PbRe2O6 [P-31m] | SevenNet-l3i5 (machine-learned potential) | lowest ω_opt(Γ) (< 0 if imaginary) 43.02 cm-1
GaGeO3 [P-31m], -3.6% uniaxial deformation along [11-20], cell otherwise fixed | GGA-PBEsol | static relative permittivity 9.6
SnPb3STeSe2 [Pmm2] | GGA-PBEsol | E_form -0.46 eV per atom
Ba2TiOS3 [Immm] | PBEsol+U (remark: doubtful) | electron effective mass 0.76 m_e
Cd3Zn2Te5 [R3m], +3% uniaxial strain along [11-20] | PET-OMat-S (machine-learned potential) | lowest ω_opt(Γ) (< 0 if imaginary) 22.41 cm-1
Si3Ti2V [Amm2], at 12 GPa | mBEEF | density of states N(E) averaged over approximately E_F ± 0.2 eV 0.497 states/eV per atom
NbOClBr2 [C2], -1.6% uniaxial strain along [100] | r2SCAN+D3(BJ) (remark: without LO-TO splitting) | ω_max(Γ) 653 cm-1
BrCoI3Zn [P1] | HSE06+D3(BJ) | calculated E_g 3.10 eV
MgNb2Ni3 [P4/mmm], under biaxial strain of -0.8% in the (001) plane | GGA-PBEsol | density of states N(E) averaged over approximately E_F ± 0.2 eV 0.668 states/eV per atom | strain energy per atom 1.171 meV atom⁻¹ | average in-plane normal stress (+ tensile, − compressive) -1.877 GPa
Br3In [C2/m] | r2SCAN+D3(BJ) | E_form -1.23 eV per atom; vs expt.: formation enthalpy -1.111 eV per atom (at 298 K)
Au3GaSr2 [Pmm2] | GGA-PBEsol | E_form -0.67 eV per atom
AuCuLiPSe4 [I-4] | PET-MAD-S 1.6 (machine-learned potential) | atomic volume 22.2 Å³ per atom